ReMoS4 [P-6m2, #187]; rVV10; average DOS within approximately ±0.2 eV of the Fermi level 0.663 states/eV per atom
Al2GaAs3 [Imm2, #44]; GFN1-xTB (tight binding) (remark: without LO-TO splitting); highest-frequency Γ mode without LO–TO splitting 332 cm⁻¹
Au2O3 [Fdd2]; r²SCAN; cell volume per atom 13.3 Å³ per atom [experimental value: volume 12.95 Å³/atom (diffraction)]
Sc2H3P3O9 [P63/m, #176]; MACE-MPA-0 (machine-learned potential); cell volume per atom 14.2 Å³ per atom [experimental value: volume 13.52 Å³/atom (293 K, diffraction)]
CdZnS2 [R3m]; Stillinger-Weber (force field); cell volume per atom 22.2 Å³ per atom
rock-salt niobium(III) nitride; GGA-PBEsol; density 8.460 g/cm3; average nearest-neighbor distance 2.189 Å; lattice constant a 4.378 Å; shortest Nb nearest-neighbor distance 2.189 Å [experimental value: density 8.43 g/cm³ (B1 (NaCl)), a = 4.39 Å (cubic, 298 K)]
Sc7YN8 [P2/m, #10], (001)-plane biaxial strain: -3%; PET-OMat-S (machine-learned potential); energy relative to the unstrained structure 31.32 meV per atom; mean biaxial stress (tension positive) -14.65 GPa
Zr2HfSiO8 [C222, #21]; GGA-PBE; electron effective mass m* 0.93 mₑ